First-principles data

| formula | space group | system | functional | remark | result | measured |
|---|---|---|---|---|---|---|
| L12 Mn<sub>3</sub>Ir | - | - | optB86b-vdW | - | local spin moment on Mn 2.53 μ_B | ordered moment 2.6 μB (L12 (AuCu3 type), for Mn) |
| Pb<sub>2</sub>MnO<sub>4</sub> | P-42<sub>1</sub>c, No. 114 | - | B3LYP | - | local spin moment on Mn 2.57 μ_B | - |
| rock-salt MnO | Fm-3m, No. 225 | on the r2SCAN+U structure | r2SCAN with its own U and V | - | local spin moment on Mn 4.32 μ_B | ordered moment 5 μB (for Mn, neutron diffraction) |
| cubic KMnF<sub>3</sub> | - | - | vdW-DF3-opt2 | - | local spin moment on Mn 4.09 μ_B | ordered moment 5.1 μB (perovskite, for Mn, neutron diffraction) |
| mullite-type BiMn<sub>2</sub>O<sub>5</sub> | - | - | B3LYP | - | local spin moment on Mn 3.25 μ_B | - |
| B20 MnSi | P2<sub>1</sub>3, No. 198 | - | DFT (r2SCAN) | - | local spin moment on Mn 2.19 μ_B | ordered moment 0.4 μB (B20, for Mn, approximate, low-temperature helical phase) |
| MnWO4 | P2/c | - | revTPSS | - | local spin moment on Mn 3.95 μ_B | ordered moment 4.42 μB (for Mn) |
| cubic perovskite TlMnCl<sub>3</sub> | Pm-3m, No. 221 | - | optB86b-vdW | - | local spin moment on Mn 4.21 μ_B | TlMnCl3 (phase not stated): ordered moment 4.7 μB (for Mn, 4.2 K, neutron diffraction) |
| Na<sub>2</sub>MnGe<sub>2</sub>Se<sub>6</sub> | I4/mcm, No. 140 | - | optB88-vdW | - | local spin moment on Mn 4.11 μ_B | - |
| Bi<sub>2</sub>MnTe<sub>4</sub> | R-3m, No. 166 | - | LAK | - | local spin moment on Mn 4.53 μ_B | ordered moment 4.04 μB (for Mn, 10 K, neutron powder diffraction) |
| full-Heusler Mn<sub>2</sub>VGa | - | - | hybrid DFT (HSE06) | - | local spin moment on Mn 3.95 μ_B; local spin moment on V 2.48 μ_B | ordered moment -1.28 μB (for Mn, 295 K, neutron diffraction at room temperature), ordered moment 0.7 μB (for V, with roughly 8% anti-site disorder, at 6 K, by neutron diffraction) |
| tetragonal Mn<sub>2</sub>Sb | P4/nmm, No. 129 | - | DFT (r2SCAN) | - | local spin moment on Mn 4.26 μ_B | ordered moment 3.87 μB (Cu2Sb type, for Mn, Mn II site) |
| MnPt | P4/mmm | - | r2SCAN+rVV10 | - | local spin moment on Mn 4.01 μ_B | ordered moment 4.3 μB (powder, for Mn, 295 K, neutron diffraction) |
| wolframite-type MnMoO<sub>4</sub> | - | - | DFT-LDA | - | local spin moment on Mn 2.05 μ_B | - |
| HoMnO3 | P63cm | - | rev-vdW-DF2 | 4f moments left out | local spin moment on Mn 3.04 μ_B | ordered moment 3.5 μB (hexagonal YMnO3 type, for Mn, neutron diffraction) |
| CsMnBr3 | P63/mmc | - | SCAN | - | local spin moment on Mn 4.47 μ_B | ordered moment 3.3 μB (for Mn, neutron diffraction) |